| Compound | Symmetry | Case | experimental value | Method | Remark | Formation enthalpy [eV per atom] |
|---|---|---|---|---|---|---|
| ordered W0.5Mo0.5GeSi | Amm2 | - | - | DFT (PBEsol) | - | -0.31 |
| Ti4MnRh3 | P4/mmm | - | - | HSE06 hybrid DFT | doubtful: it includes the strain energy of another functional's geometry | -0.63 |
| AgBi2O3F | P21/m | - | - | SevenNet-l3i5+D3(BJ) (machine-learned potential) | - | -1.27 |
| B4As3P | P63mc | - | - | PET-MAD-S 1.6 (machine-learned potential) | - | -0.17 |
| ilmenite-type ZnGeO3 | R-3 | - | - | HSE06 hybrid DFT | - | -1.68 |
| ordered Co4Zn0.5Cd0.5Si3 | R3 | - | - | PET-OMat-S (machine-learned potential) | - | -0.33 |
| ordered ZnSn0.5Si0.5N2 | Pmn21 | - | - | HSE06 hybrid DFT | - | -0.41 |
| ordered GaP0.2As0.8 | I-4m2 | - | - | HSE06 hybrid DFT | - | -0.47 |
| HgCd2SSe2 | Cmc21 | - | - | r2SCAN+D3(BJ)-ATM | - | -0.59 |
| ordered InSe0.5S0.5 | - | atomically thin sheet | - | DFT (PBEsol) | - | -0.51 |
| ZnNiY2 | Fm-3m | - | - | HSE06 hybrid DFT | doubtful: it includes the strain energy of another functional's geometry | -0.35 |
| La2NSeF | C2/m | - | - | DFT (PBEsol) | - | -2.44 |
| Pt4Ag | C2/m | - | - | r2SCAN meta-GGA | - | 0.01 |
| AlPt6Ba2P | R-3m | - | - | MACE-MPA-0 (machine-learned potential) | - | -0.81 |
| In5Rh2 | C2/m | - | - | PET-OMat-S (machine-learned potential) | - | -0.27 |
| HfPd6Zn5 | Cmmm | - | - | rev-vdW-DF2 | doubtful: it includes the strain energy of another functional's geometry | -0.62 |
| Sr2Ir2CuSi3 | Amm2 | - | - | HSE06 hybrid DFT | doubtful: it includes the strain energy of another functional's geometry | -0.71 |
| ordered Ag2Cd0.5Hg0.5Br4 | Amm2 | - | - | HSE06 hybrid DFT | - | -0.68 |
| Ge5Se5S | Cm | - | - | r2SCAN meta-GGA | doubtful: it includes the strain energy of another functional's geometry | -0.15 |
| Ir6Y2B | Fm-3m | - | - | DFT (PBEsol) | - | -0.63 |
| Sn5SiGe8 | Cm | - | - | r2SCAN meta-GGA | - | 0.05 |
| NbSn2TeS3Se2 | Cm | - | - | r2SCAN+D3(BJ) | - | -0.60 |
| NaRbCsAs | P63mc | - | - | MACE-MPA-0 (machine-learned potential) | - | -0.32 |
| Ti3Fe2O8 | C2/m | - | - | DFT (PBEsol) | - | -2.43 |
| RhPt2Zn | R-3m | - | - | vdW-DF-cx | doubtful: it includes the strain energy of another functional's geometry | -0.21 |
| ordered Mg0.75Cd0.25Se0.25Te0.75 | Amm2 | - | - | HSE06 hybrid DFT | - | -0.98 |
| ordered PtSe1.8Te0.2 | Cm | atomically thin sheet, thickness 1 layer | - | rVV10 | - | -0.21 |
| Zn2Ni2Ge | P-3m1 | - | - | rev-vdW-DF2 | doubtful: it includes the strain energy of another functional's geometry | -0.23 |
| gamma-cesium lead iodide | Pnma | - | formation enthalpy -538.9 kJ/mol (solution calorimetry in DMSO) | DFT-LDA | doubtful: it includes the strain energy of another functional's geometry | -1.30 |
| SnInCuTe2Se2 | P1 | - | - | r2SCAN meta-GGA | - | -0.39 |
| ZnCoLa | P-62m | - | - | r2SCAN meta-GGA | - | -0.05 |
| Cu3AgTi2 | P3m1 | - | - | HSE06 hybrid DFT | doubtful: it includes the strain energy of another functional's geometry | 0.19 |